At the PET-OMat-S+D3(BJ) (machine-learned potential) level, sodium lanthanum titanate [P4/mmm] shows an average volume per atom of 11.7 Å^3/atom.
At the MACE-MPA-0 (machine-learned potential) level, AlB$_{2}$N$_{2}$P [P3m1] shows a Voigt–Reuss–Hill shear modulus of 92.04 GPa, a VRH Young's modulus of 238.5 GPa, an elastic stiffness c11 of 332.9 GPa, an elastic stiffness c12 of 161.1 GPa, an elastic stiffness c13 of 102.5 GPa and an elastic stiffness c33 of 355.4 GPa.
At the AM05 level, wurtzite indium arsenide shows an average volume per atom of 28.9 Å^3/atom. Experiment gives InAs (F-43m) a volume of 27.79 Å³/atom (diffraction).
At the optB88-vdW level, Os$_{3}$NiSb$_{3}$As$_{5}$ [Pm] (remark: doubtful) shows a DOS within ~0.4 eV of E$_{F}$ of 0.280 states/eV per atom.